formula & space group & case & functional & result & expt. \\
\hline
SnBiSbTe$_4$ & R3m & - & rev-vdW-DF2 & volume 33.4 Å³/atom & - \\
alpha-MgH$_2$ & - & (100) face, 11.2-Å-thick slab & DFT-HSE06 & calculated smallest direct gap 4.675 eV & - \\
K$_5$Ca$_2$Bi$_3$ & I4/mmm & - & PET-OMAD-S (machine-learned potential) & volume 40.1 Å³/atom & - \\
SnPtSSe$_3$ & P3m1 & substitutional Bi impurity at the S site (BiS), 1 of 4 replaced & r²SCAN+D3(BJ) & lattice constant a 3.782 Å; lattice constant c 11.20 Å; mean distance from the doped site to its 3 nearest neighbours 2.944 Å; change in volume per atom 0.180 % & - \\
β-PtI2 & P21/c & - & RPBE & calculated smallest direct gap 1.035 eV & - \\
2H epsilon-GaSe & - & freestanding sheet, N = 4 layers & HSE06@PBE & calculated smallest direct gap 1.788 eV & bulk GaSe (2H epsilon layered hexagonal, P-6m2): smallest direct gap = 2.02 eV (300 K, optical absorption) \\
HfSn$_2$TeS$_4$Se & - & freestanding sheet & DFT-PBEsol & formation energy -0.66 eV/atom & - \\
NbW$_3$S$_3$Se$_5$ & Pm & - & PBE+D3(BJ) & formation energy -0.76 eV/atom & - \\
RbBe$_2$BO$_3$F$_2$ & R32 & neutral B vacancy (VB), 36 atoms/cell & DFT-r2SCAN & calculated widest gap near the Fermi level 4.745 eV; calculated gap between filled and empty levels 0.000 eV & undoped RbBe2BO3F2 (R32): optical gap = 7.75 eV (UV absorption edge) \\
K2WCl6 & Fm-3m & - & DFT-PBE & volume 27.3 Å³/atom & - \\
TaNbN$_2$ & Amm2 & - & DFT-PBE & formation energy -1.17 eV/atom & - \\
MoSSe & P3m1 & Br substituting for Se (site 3 of 4), 25% Br & DFT-PBEsol & calculated gap between filled and empty levels 0.000 eV & - \\